DFT results

SrGeO3 (Pm-3m) | r2SCAN | mean atomic volume: 11.0 Å3/atom; vs expt.: SrGeO3 (C2/c): volume = 15.91 Å³/atom (293 K, diffraction)
Pd3Te2 (R32), no spin | r2SCAN | mean atomic volume: 21.5 Å3/atom
monoclinic Cu5O6 (P2/m) | r2SCAN+U | mean atomic volume: 15.6 Å3/atom
filled skutterudite Fe4LaP12 | r2SCAN | mean atomic volume: 14.0 Å3/atom; vs expt.: volume = 14.13 Å³/atom (diffraction)
cubic zirconium pyrovanadate (Pa-3) | r2SCAN | mean atomic volume: 17.7 Å3/atom
monoclinic ZnCuAgSiTe4 (Pc) | r2SCAN | mean atomic volume: 28.2 Å3/atom
hexagonal YGaO3 (P63cm) | r2SCAN | mean atomic volume: 12.3 Å3/atom
orthorhombic GaSc2N3 (Cmc2_1) | r2SCAN | mean atomic volume: 12.7 Å3/atom